Simulation summary

Within r2SCAN+rVV10, PbSe₄W in No. 88 (remark: without LO-TO splitting) is found to have a highest-frequency Γ mode without LO–TO splitting of 303 cm⁻¹. Within PBEsol, HfZr2GeO8 in P-4m2 is found to have a volume of 10.8 Å³/atom. Na₂CO₃ (sodium carbonate) in No. 12 was studied in PBEsol, where its calculated E_gap equals 3.95 eV. Fe₇O₈ in No. 166 was studied in PBEsol, where its enthalpy of formation equals -0.98 eV atom⁻¹. Within PBE, F₂LaN₂Ta in No. 36 (+2.25% [001]/[010] shear strain) is found to have a calculated minimum vertical band gap of 2.655 eV. Within PBEsol, YBCO (YBa2Cu3O7) (+2.25% shear strain between [010] and [100]) is found to have a calculated E_gap of 0.00 eV. Within PBEsol, AlBN₂ in No. 156 (biaxially strained by +4.5% in the (0001) plane) (remark: without LO-TO splitting) is found to have a highest-frequency Γ mode without LO–TO splitting of 1018 cm⁻¹. 2H-Si₀.₅Ge₀.₅ was studied in r2SCAN, where its energy per atom referenced to the R3̄m structure equals 19.73 meV/atom. As measured, unstrained Zr0.5Ti0.5O2 (alloy, Pbcn) has a band gap of 3.65 eV (diffuse reflectance at room temperature). ordered Zr₀.₅Ti₀.₅O₂ in No. 119 (ε = +3% along [001], all other strain components zero) was studied in GW (G0W0@PBEsol), where its calculated minimum vertical band gap equals 4.074 eV. Within PBE, CdMg₆Sn in No. 123 is found to have a calculated E_gap of 0.00 eV. Within PET-OMAD-S (machine-learned potential), V6SiAs in Pm-3 is found to have a volume of 12.6 Å³/atom. SnGeO4 in Cmmm was studied in HSE06, where its calculated minimum vertical band gap equals 2.356 eV. Eu₄IrTl in No. 216 was studied in PBE+U, where its magnetic moment equals 4.84 μB per atom. ordered Sn₀.₂₅Ge₀.₃₇₅Si₀.₃₇₅ in No. 8 (uniaxially strained by -0.5% along [100]) was studied in GFN1-xTB (tight binding), where its E(ε) − E(0) equals 0.180 meV/atom and its tension-positive uniaxial stress equals -0.504 GPa. Within PBE+U, Au₁₀NiO₁₂Pb₃ in No. 5 is found to have a lattice parameter along the a axis of 13.98 angstrom, a b-axis lattice constant of 10.98 angstrom, a c lattice constant of 5.777 angstrom and a lattice angle β of the conventional cell of 113.1 deg. Within GFN1-xTB (tight binding), ordered InP₀.₅As₀.₅ in No. 25 (biaxially strained by +3% in the (001) plane) is found to have an E(ε) − E(0) of 8.715 meV/atom and an average in-plane stress (tensile positive) of 1.708 GPa.